First-principles data

According to r²SCAN+rVV10, K2Be2TeS4 [Cccm, No. 66] has a low-frequency dielectric constant of 19.
According to r²SCAN+rVV10, CsTlThCl6 [F-43m] has a net magnetic moment μ of 0.0 Bohr magnetons per atom.
According to r2SCAN, Ti4RhPd [Cmmm] has a r2SCAN electron-phonon resistivity at 300 K in the lowest-resistivity direction of 16.68 μΩ-cm, a ρ_max/ρ_min over crystal directions in r2SCAN of 1.56, a phonon contribution to the resistivity at 77 K (Ziman formula, r2SCAN meta-GGA) of 2.86 μΩ-cm, a temperature coefficient of the phonon-limited resistivity at 300 K in r2SCAN of 0.37 % per K, a Drude momentum relaxation time at T = 300 K calculated with r²SCAN of 15.1 fs and a ħω_p (r²SCAN) of 4.01 eV.
At the r2SCAN level, ThBe2H2 [P-3m1, No. 164] shows a density of 7.37 g/cm3, a cohesive energy Ec of 3.97 eV atom⁻¹ and a D(EF) of 0.088 per eV per atom.
According to r²SCAN+rVV10, Y2C2HCl [C2/m, No. 12] has a mean atomic volume of 16 A^3/atom.
According to r2SCAN, CaHgSn2O6 [Pmn21, No. 31] (temperature: 300) has a four-phonon scattering rate of heat-carrying phonons normalized to their total rate at 300 K (Boltzmann equation, r2SCAN functional) of 16 % and a phonon mean free path at which the normalized cumulative κL reaches 0.5 (BTE with r2SCAN, T = 300 K) of 32.0 nm.
According to r2SCAN, Ta2RuB2 [P4/mbm, No. 127] has a mean atomic volume of 12 A^3/atom.
At the r2SCAN level, ScWC2 [P63/m] shows a net magnetic moment μ of 0.0 Bohr magnetons per atom.
At the HSE06 level, NaNbO2 [R3m] shows a theoretical smallest direct band-gap energy Eg,dir of 2.51 eV, a density of 5.63 g/cm3 and a formation energy with respect to competing phases of 25 meV/atom.
According to r²SCAN+rVV10, KBr2 [I4/mmm, No. 139] has a heat of formation of -1.3 eV atom⁻¹.
At the PBEsol level, TlScOF2 [P4/mmm] shows a density of 6.97 g/cm3.
At the r²SCAN+rVV10 level, KNbSe2 [P-6m2] shows a heat of formation of -1.2 eV atom⁻¹.
According to r2SCAN, Pb2RhF7 [P21/c, No. 14] has a theoretical smallest direct band-gap energy Eg,dir of 2.29 eV.
At the PBE level, tetragonal PtO shows a heat of formation of -0.2 eV atom⁻¹. Measurements on it find a formation enthalpy of -71.6 kJ/mol (298 K).
At the r²SCAN+rVV10 level, ScIn4P5S20 [C2, No. 5] (without spin polarization) shows a bulk modulus B0 of 27 GPa.
At the PBEsol level, Ac2Hg2InGa5 [P-4m2] shows a net magnetic moment μ of 0.0 Bohr magnetons per atom.
At the PBEsol level, NiSbAs [Pmn21, No. 31] shows a relative temperature coefficient of the electron-phonon resistivity, d(ln ρ)/dT, at 300 K of 0.36 % per K.
At the r²SCAN+rVV10 level, Rb2AgSbCl6 [I4/m, No. 87] shows a theoretical energy band gap of 1.9 eV.
At the r2SCAN level, YPbH [P-6m2] shows a mean atomic volume of 20 A^3/atom.
At the Boltzmann equation in PET-MAD (on a structure that the potential relaxed and DFT didn't) level, K2ZnO2 [I4/mmm, No. 139] (temperature: 300) shows an average phonon thermal conductivity at 300 K from Boltzmann transport with an ML potential of 2.60 W/mK, a lattice thermal conductivity (LTC) along the highest-LTC direction, MLFF-based BTE, 300 K of 3.20 W/mK, a min. principal κL (300 K, BTE, MLIP) of 2.30 W/mK, a lattice thermal conductivity anisotropy ratio κ_max/κ_min at 300 K (BTE, machine-learned potential) of 1.39, an average isotopically pure lattice thermal conductivity at 300 K (BTE, machine-learning potential) of 2.60 W/mK and a mean frequency-normalised phonon linewidth at 300 K from MLIP-based Boltzmann transport of 5.3 %.
At the DD-r²SCANH with spin-orbit coupling level, Ra2AcTaO6 [R3, No. 146] shows a bandgap difference (lowest direct − fundamental, DD-r2SCANH) of 0.39 eV.
At the r2SCAN level, BaGeN2 [Cmce, No. 64] shows a conduction-band effective mass of 0.36 mₑ.
According to HSE06, Li3GaN2 [Ia-3, No. 206] has a mean atomic volume of 9 A^3/atom. In experiments on Li3GaN2 (Ia-3), the volume is 9.20 Å³/atom (diffraction).
At the r2SCAN level, YFeSi2 [P21/m, No. 11] (without spin polarization) shows a mean atomic volume of 16 A^3/atom.